When MgNbCo2 (space group Fm-3m) is calculated with r²SCAN, the enthalpy of formation is -0.03 eV per atom.
We ran r²SCAN on Ta2Pt4Ni3 (space group C2/m) and found that its enthalpy of formation is -0.57 eV per atom.
We ran r²SCAN on RuIrCu (space group P4/nmm) and found that its enthalpy of formation is 0.04 eV per atom.
When LaCoO<sub>3</sub> (space group No. 167) is calculated with MS1 (remark: doubtful: it includes the strain energy of another functional's geometry), the enthalpy of formation is -2.57 eV per atom. Experimentally, it has a formation enthalpy of -1232 kJ/mol (powder, 298.15 K, acid solution calorimetry).
When the Nb-W-Mn compound NbWMn4 (space group P-3m1) is calculated with PET-OMat-S (machine-learned potential), the enthalpy of formation is -0.16 eV per atom.
When TiS5 (space group Cmcm) is calculated with r²SCAN (remark: doubtful: it includes the strain energy of another functional's geometry), the enthalpy of formation is -0.68 eV per atom.
We ran r2SCAN+SOC on Sc<sub>6</sub>S<sub>5</sub> (space group No. 12) and found that its enthalpy of formation is -1.96 eV per atom.
When RhCu4Zn5 (space group P4/mmm) is calculated with BEEF-vdW (remark: doubtful: it includes the strain energy of another functional's geometry), the enthalpy of formation is -0.13 eV per atom.
We ran r²SCAN on Cu<sub>2</sub>InSe<sub>2</sub>S (space group No. 9) and found that its enthalpy of formation is -0.48 eV per atom.
We ran GGA-PBEsol on ordered CaAl<sub>0.5</sub>Ga<sub>3.5</sub> (space group No. 21) and found that its enthalpy of formation is -0.38 eV per atom.
When ordered NaBr<sub>0.2</sub>I<sub>0.8</sub> (space group No. 139) is calculated with HSE, the enthalpy of formation is -1.52 eV per atom.
When ordered Hf<sub>0.25</sub>Zr<sub>0.75</sub>TiPd (space group No. 107) is calculated with PET-OMat-S (machine-learned potential), the enthalpy of formation is -0.46 eV per atom.